DFT results

[PBE] Pb3Zr2TiO9 (space group Cm), +2.25% uniaxial strain along [001], other dimensions held: nearest-neighbor distance averaged over all atoms = 2.076 angstrom, shortest center-to-vertex distance in the Zr coordination polyhedron = 2.016 angstrom, longest Zr–neighbour distance in the first coordination sphere = 2.294 angstrom
[PBEsol] CsCl-type TiRh: V/N = 15 Å^3/atom; vs measured: TiRh (P4/mmm): volume 14.60 Å³/atom (diffraction)
[GW (G0W0@LDA)] dicesium sulfide (Cs2S) (space group No. 194): calculated energy gap = 3.8 eV
[PBE] ZrHf2NbN4 (space group Cmmm), +1.2% uniaxial strain along [010]: DOS near EF (about ±0.2 eV) = 0.366 states/eV per atom, strain energy Es = 2.656 meV/atom, stress along the uniaxial loading direction (positive for tension) = 6.120 GPa